Simulation summary

EuGa4 (I4/mmm)
functional: the RPA on the volume (on r2SCAN's orbitals)
volume by the RPA: 20.08 Å³ per atom
experiment: volume = 20.94 Å³/atom (diffraction)